| Formula | Symmetry | Case | Theory | Theoretical band gap [eV] | experiment |
|---|---|---|---|---|---|
| Ti₃MoAl₂ intermetallic | No. 65 | (100) plane strained biaxially by -1.5% | r2SCAN meta-GGA | 0.00 | - |
| WO3 | P-421m | +4.5% shear strain between [110] and [001] | HSE06@PBE | 2.81 | unstrained WO3 (monoclinic): band gap 2.6 eV (approximate value) |
| Co₃Ni₂ intermetallic | No. 166 | - | PBEsol+DMFT | 0.00 | - |
| CuWS₄ (copper tungsten sulfide) | No. 13 | at p = 6 GPa | r2SCAN meta-GGA | 0.00 | - |
| Ti4MnSe8 | R-3m | - | HSEsol | 0.00 | - |
| PbMoF₆ (lead molybdenum fluoride) | No. 87 | - | HSE06 hybrid DFT | 2.26 | - |
| Na2MnSnSe4 | I-4 | - | DFT (PBEsol) | 0.78 | - |
| Hf₂TeSe₆ | No. 162 | - | HSE12 | 2.19 | - |
| ScGeBiTe₄ | - | nanosheet, +0.75% in-plane biaxial strain | vdW-DF2 | 0.83 | - |
| SnSi₃Te₈ | No. 5 | - | DFT (PBEsol) | 0.39 | - |
| Ni₂CuPb intermetallic | No. 225 | - | HSE06 hybrid DFT | 0.00 | - |
| TiMnTe₈ (titanium manganese telluride) | No. 89 | - | HSE06 hybrid DFT | 0.00 | - |
| Li2Nb2SeTe3 | P3m1 | at 4 GPa | DFT (PBEsol) | 0.50 | - |
| Cd3Mg5S4Se4 | P3m1 | - | HSE06 hybrid DFT | 2.36 | - |
| Cs3Au2I | C2/m | Immm order | r2SCAN meta-GGA | 3.06 | - |
| Mg2PN3 | Cmc21 | -1.2% uniaxial strain along [010] | RS-DDH | 5.83 | unstrained Mg2PN3 (Cmc21): band gap 5.0 eV (powder, diffuse reflectance) |
| HfVSn₂S₈ (hafnium vanadium tin sulfide) | No. 156 | - | rev-vdW-DF2 | 0.00 | - |
| C8H7SbTe2 | P21 | -1% biaxial strain in the (001) plane | r2SCAN+SOC | 0.61 | - |
| Pd3ZnO6 | Cmmm | -1.5% uniaxial strain along [010] | DFT (PBEsol) | 0.19 | - |
| lead hafnium oxide (PbHfO₃) | No. 46 | shear strain of +4.5% between the [001] and [010] directions | PBE0 | 3.83 | unstrained PbHfO3 (perovskite, Pbam): band gap 3.4 eV (optical measurement) |
| SnCd₃S₃Te | No. 38 | - | DFT-LDA | 0.00 | - |
| Sr₂Zn₄Ga₃Sn intermetallic | No. 115 | (110)-plane biaxial strain: +2.4%, cell clamped out of plane | optPBE-vdW | 0.00 | - |
| TiCo7 | Fm-3m | -2.25% biaxial strain in the (001) plane, other dimensions held | DFT (PBEsol) | 0.00 | - |
| Hf2Ti2In | Pmmm | - | DFT-LDA | 0.00 | - |
| C4H12F4O2S2Sn2 | P-1 | at 6 GPa | r2SCAN+D3(BJ)-ATM | 4.16 | - |
| Ba₂La₂O₅ (barium lanthanum oxide) | No. 123 | - | HSE06 hybrid DFT | 3.29 | - |
| Ba₇Bi₃S₂ (barium bismuth sulfide) | No. 139 | - | optB88-vdW | 0.00 | - |
| VB₄ (vanadium boride) | No. 71 | - | HISS | 0.00 | - |
| CdAs2 | I4122 | -0.8% biaxial strain in the (100) plane | HSEsol | 0.89 | unstrained CdAs2 (I4122): band gap 1.0 eV (approximate value, crystalline) |
| ZrW2MoSi4 | C2/m | - | DFT (PBEsol) | 0.00 | - |
| MnRu₃Co₂ intermetallic | No. 38 | - | DFT (PBEsol) | 0.00 | - |
| Li5PSe | P4/mmm | - | MS2 | 1.70 | - |